DFT results

Q: What does HSE06 give for Zn at the Al position in AlCu<sub>2</sub>BS<sub>4</sub> [I-4] (1 in 4)?
A: The calculated largest gap near E<sub>F</sub> is 2.978 eV and the calculated HOMO-LUMO gap is 0.000 eV.

Task: estimate the r2SCAN result for O at the F position (4-fold site) in NaF<sub>3</sub> [R-3m] (1 in 24).
Answer: calculated largest gap near E<sub>F</sub> 1.414 eV and calculated HOMO-LUMO gap 0.000 eV

Q: What does HSE06 give for Sb at the Bi position in orthorhombic Bi<sub>2</sub>SiO<sub>5</sub> [Cmc2<sub>1</sub>] (1 in 8)?
A: The calculated largest gap near E<sub>F</sub> is 3.823 eV and the calculated HOMO-LUMO gap is 3.823 eV.

Task: estimate the r2SCAN+D3(BJ)-ATM result for Ag2ZnSiS4 [Pmn21].
Answer: calculated largest gap near E<sub>F</sub> 1.896 eV and calculated HOMO-LUMO gap 1.896 eV
Measurements on Ag2ZnSiS4 (Pc) find an optical gap of 3.28 eV (at an unstated temperature, by diffuse reflectance spectroscopy).